Q: What does PBE+D3(BJ) give for α-Si3N4 [P31c]?
A: The computed lowest direct bandgap is 4.767 eV.
Measurements on Si3N4 (P31c) find an optical gap of 5.6 eV (powder, diffuse reflectance edge).

Q: What does PBEsol give for AlBNAs [#160] (-1.5% biaxial strain in the (0001) plane)?
A: The minimum optical phonon frequency ω_min at the Γ point (imaginary modes negative) is 151.9 cm⁻¹.

Q: What does LDA give for chalcopyrite magnesium silicon phosphide?
A: The computed lowest direct bandgap is 1.130 eV.
As measured, MgSiP2 (I-42d) has a band gap of 2.03 eV (chalcopyrite).

Q: What does PBE give for Zn7Se2Te5 [#160] (-2.4% biaxial strain in the (0001) plane)?
A: The average volume per atom is 26.9 Å3/atom.

Task: estimate the PBEsol result for NaLaZr2O6 [#123] (remark: doubtful).
Answer: electron effective mass 0.58 m₀

Q: What does vdW-DF2 give for Al2HgSn [#8] (remark: doubtful: it includes the strain energy of another functional's geometry)?
A: The E_form is 0.26 eV atom⁻¹.

Task: estimate the PBE result for PtNi5 [#10] (+2.25% uniaxial strain along [010]).
Answer: average volume per atom 11.9 Å3/atom

Task: estimate the SevenNet-l3i5 (machine-learned potential) result for AgNbO2S [#46].
Answer: bulk elastic modulus 58 GPa

Q: What does PBEsol give for NaLiBa2P2 [#189]?
A: The electron effective mass is 0.30 m₀.

Task: estimate the LAK result for Ag [Fm-3m].
Answer: average volume per atom 19.4 Å3/atom
In experiments on it, the volume is 17.06 Å³/atom (diffraction).

Task: estimate the PBEsol result for Ge3Si3N8 [#6] (+1.5% biaxial strain in the (001) plane).
Answer: reciprocal of the direction-averaged inverse hole effective mass 1.181 m₀ and ⟨σ_∥⟩ (tension positive) 5.865 GPa

Task: estimate the PBE result for a sheet of MoSeTe (+1.5% uniaxial strain along a shortest lattice vector) (remark: without LO-TO splitting).
Answer: top zone-centre optical mode 314 cm⁻¹

Task: estimate the SevenNet-0 (machine-learned potential) result for Sr4Hf3O10 [#139].
Answer: elastic stiffness c44 66.08 GPa, Voigt-Reuss-Hill Poisson ratio ν_VRH 0.265, longitudinal sound speed in the polycrystalline material 6.036 km/s, speed of sound (shear waves, polycrystal) 3.411 km/s and Θ_D (elastic) 460.8 K

Task: estimate the r²SCAN result for TaHfSi [P3212].
Answer: average volume per atom 17.6 Å3/atom

Task: estimate the PBE0@PBE result for BaPbZr2O6 [#25] (+0.8% uniaxial strain along [001]).
Answer: computed lowest direct bandgap 5.685 eV

Q: What does HSE06@PBE give for CuAu-ordered AlGaN2 [#115] (+2% biaxial strain in the (001) plane, other dimensions held)?
A: The computed lowest direct bandgap is 3.850 eV.